Simulation summary

Crystal & Symmetry & Theory & ε_elec from r2SCAN & measured \\
\hline
perovskite KTaO3 & - & r²SCAN & 4.91 & electronic permittivity = 4.3 (single crystal, infrared reflectivity) \\
Na3LiZn2Si2S8 & P-4, no. 81 & r²SCAN & 4.09 & - \\